compound; symmetry; case; method; remark; result; measured
TiWC2; R-3m, no. 166; -; r²SCAN; -; "density of electronic states g(E) within roughly 0.2 eV on either side of the Fermi level 0.300 states/eV per atom; ⟨vF⟩ 6.115 10⁵ m/s"; -
ZnSiO3 (zinc metasilicate); Imm2, no. 44; -1% uniaxial strain along [010]; GGA-PBE; -; electron effective mass m* 0.32 mₑ; -
CdHfCl6; R-3m, no. 166; -; GGA-PBE; -; hole effective mass mh* harmonically averaged over directions 3.784 mₑ; -
MnTe (manganese telluride); P6_3/mmc, no. 194; +3% biaxial strain in the (11-20) plane, other dimensions held; GGA-PBE; -; computed energy gap 0.00 eV; MnTe (P63/mmc): band gap 1.3 eV (roughly, an indirect gap, at liquid-helium temperature, on a bulk sample)
BiP (bismuth phosphide); P-6m2, no. 187; -; GGA-PBEsol; -; computed energy gap 0.00 eV; -
Ba2ZrTiO6; Fm-3m, no. 225; -1.5% uniaxial strain along [110]; DFT-LDA; -; "theoretical density 6.441 g/cm3; mean distance to the closest neighbouring atom 2.141 Å; smallest first-neighbour distance of oxygen 1.951 Å; distance from oxygen to the furthest atom in its first coordination sphere 2.087 Å; mean transverse strain ε_trans 0.392 %"; -
In2PSb; P3m1; -; SevenNet-l3i5 (machine-learned potential); -; "elastic constant C44 16.43 GPa; Hill-averaged Poisson ratio 0.312; empirical-model Hv 2.797 GPa; speed of sound (longitudinal, polycrystalline) 3.674 km s⁻¹; transverse sound velocity vt of the polycrystalline aggregate 1.921 km s⁻¹; Debye characteristic temperature from elastic data 202.3 K"; -
InGaZnO4 (IGZO); R3m, no. 160; +1.5% biaxial strain in the (0001) plane, other dimensions held; GGA-PBE; -; electron effective mass m* 0.17 mₑ; unstrained InGaZnO4 (R-3m): electron mass 0.2 m_e (Seebeck coefficient against carrier density)
CuAu-type GaInAs2; -; -; GGA-PBEsol; -; "lattice parameter a 4.148 Å; lattice constant c 5.903 Å; theoretical density 5.467 g/cm3; mean distance to the closest neighbouring atom 2.513 Å; smallest first-neighbour distance of arsenic 2.480 Å; distance from arsenic to the furthest atom in its first coordination sphere 2.615 Å"; -
Fe2Pt3Co3; P4mm, no. 99; +0.8% biaxial strain in the (001) plane; GGA-PBEsol; doubtful; E_strained − E_unstrained 1.495 meV/atom; -
fluorite-type CoSi2; Fm-3m; -; GGA-PBEsol; -; "DOS at the Fermi level 0.339 states/eV per atom; ⟨vF⟩ 7.614 10⁵ m/s; Hill-averaged shear modulus GH 72.93 GPa; VRH-averaged elastic modulus E 194.5 GPa; elastic constant C11 262.3 GPa; elastic constant C12 160.9 GPa"; Young's modulus 160 GPa, C11 225 GPa (single crystal, 298 K, ultrasonic), C12 138 GPa (single crystal, 298 K, ultrasonic)
Zr3Fe3B; Fd-3m; -; GGA-PBE; -; ΔHf -0.22 eV atom⁻¹; -
AlGaAs2; P3m1, no. 156; -; GGA-PBE; -; lowest zone-centre optic mode frequency (negative when imaginary) 51.35 1/cm; -
Pt5Ni3; Cmm2, no. 35; -; PET-OMat-S (machine-learned potential); -; ΔHf -0.05 eV atom⁻¹; -
AuAg3; Cmmm; -; GGA-PBE; -; atomic volume 17.8 Å³ per atom; -
InAuNiSn; P3m1, no. 156; -; GGA-PBEsol; -; atomic volume 19.2 Å³ per atom; -
TiN (titanium nitride); P6_3/mmc, no. 194; -; PET-OMat-S (machine-learned potential); -; ΔHf -1.69 eV atom⁻¹; TiN (Fm-3m): formation enthalpy -338.1 kJ/mol (298 K)
PtPdSi2; Pmc2_1, no. 26; +2% uniaxial strain along [001]; r²SCAN; -; atomic volume 15.1 Å³ per atom; -
Ba4InNbO8; C2/m, no. 12; +2% biaxial strain in the (100) plane; r²SCAN; -; "distance from indium to the furthest atom in its first coordination sphere 2.288 Å; (100) out-of-plane strain -1.539 %"; -
SiGe; P3m1, no. 156; -; GGA-PBEsol; -; ΔHf 0.02 eV atom⁻¹; -
RuMo5N6; P-3m1, no. 164; -; PET-OMat-S (machine-learned potential); without LO-TO splitting; highest-frequency Γ mode without LO–TO splitting 534 1/cm; -
PbVSe3; Pm-3m, no. 221; -; HSE; "not the ground state; doubtful"; largest single-site spin moment (m_max) 1.799 μ_B; -
CdSnO3 (cadmium metastannate); R32, no. 155; +1.5% biaxial strain in the (0001) plane; MACE-MPA-0 (machine-learned potential); -; lowest zone-centre optic mode frequency (negative when imaginary) 71.60 1/cm; -
SnGeTi2O8; Pmmm; -0.8% uniaxial strain along [001]; GGA-PBEsol; -; atomic volume 10.5 Å³ per atom; -
AuCuSn2; P-3m1, no. 164; +3% biaxial strain in the (0001) plane; GGA-PBE; -; density of electronic states g(E) within roughly 0.4 eV on either side of the Fermi level 0.351 states/eV per atom; -
LiTlF4; R-3m, no. 166; -; SevenNet-0 (machine-learned potential); -; incompressibility 59 GPa; -
ScIn2GaN4; P3m1, no. 156; at 7.5 GPa; PET-OMAD-S+D3(BJ) (machine-learned potential); -; atomic volume 13.2 Å³ per atom; -
HgZnS2; P3m1, no. 156; -; PET-OMat-S+D3(BJ) (machine-learned potential); -; "elastic constant C44 19.34 GPa; Hill-averaged Poisson ratio 0.349; speed of sound (longitudinal, polycrystalline) 3.867 km s⁻¹; transverse sound velocity vt of the polycrystalline aggregate 1.862 km s⁻¹; Debye characteristic temperature from elastic data 220.7 K"; -
Ge2BiGaTe5; R3m; on the lattice of Ge2BiSbTe5; rev-vdW-DF2; -; "mean distance to the closest neighbouring atom 2.936 Å; average of the 6 shortest interatomic distances from the Ga site 2.982 Å"; -
2H-silicon carbide; -; -2.25% uniaxial strain along [11-20]; GFN1-xTB (tight binding); -; electron effective mass m* 0.55 mₑ; unstrained SiC (phase not stated): electron mass 0.6 m_e
LaFeAl2O6; R32, no. 155; on the lattice of LaLuAl2O6; r²SCAN; -; electron effective mass m* 1.67 mₑ; -
Hf2Pt2SSe7; P3m1, no. 156; -; DFT-LDA; -; density of electronic states g(E) within roughly 0.4 eV on either side of the Fermi level 0.150 states/eV per atom; -